LiS8 [P-1], at 3 GPa by HSE06+D3(BJ) (remark: without LO-TO splitting) -> maximum zone-center phonon frequency (no LO-TO splitting) 751 1/cm
tetragonal CdZr4 [I4/mmm] by DFT (PBEsol) (remark: without LO-TO splitting) -> maximum zone-center phonon frequency (no LO-TO splitting) 199 1/cm
triclinic HfSrSe3 [P-1] by HSE06 hybrid DFT (remark: without LO-TO splitting) -> maximum zone-center phonon frequency (no LO-TO splitting) 225 1/cm
GeBi2Te4 [R-3m], -0.75% uniaxial strain along [1-100] by r2SCAN+rVV10 (remark: without LO-TO splitting) -> maximum zone-center phonon frequency (no LO-TO splitting) 154 1/cm; vs experiment: unstrained GeBi2Te4 (R-3m): highest zone-centre phonon = 152 cm⁻¹ (single crystal, 300 K, Raman scattering)
monoclinic K2GeBr4 [C2/m] by DFT (PBEsol) (remark: without LO-TO splitting) -> maximum zone-center phonon frequency (no LO-TO splitting) 155 1/cm
Mg3CdO4 [Pmm2] by PET-OMat-S (machine-learned potential) (remark: without LO-TO splitting) -> maximum zone-center phonon frequency (no LO-TO splitting) 582 1/cm
monoclinic Ga3Al3InP4Sb3 [Cm], biaxially strained by +1.5% in the (001) plane by r2SCAN meta-GGA (remark: without LO-TO splitting) -> maximum zone-center phonon frequency (no LO-TO splitting) 411 1/cm
ZnGa2SiP4 [I-42m] by HSE06 hybrid DFT (remark: without LO-TO splitting) -> maximum zone-center phonon frequency (no LO-TO splitting) 483 1/cm
beta-ZrNBr by r2SCAN+D3(BJ) (remark: without LO-TO splitting) -> maximum zone-center phonon frequency (no LO-TO splitting) 622 1/cm
MgPtAs [F-43m] by HSE03+SOC (remark: without LO-TO splitting) -> maximum zone-center phonon frequency (no LO-TO splitting) 265 1/cm
tetragonal Pd2TiSc [P4/mmm] by DFT (PBEsol) (remark: without LO-TO splitting) -> maximum zone-center phonon frequency (no LO-TO splitting) 264 1/cm
SbO2At [Cmcm], +1% biaxial strain in the (001) plane by rVV10 (remark: without LO-TO splitting) -> maximum zone-center phonon frequency (no LO-TO splitting) 614 1/cm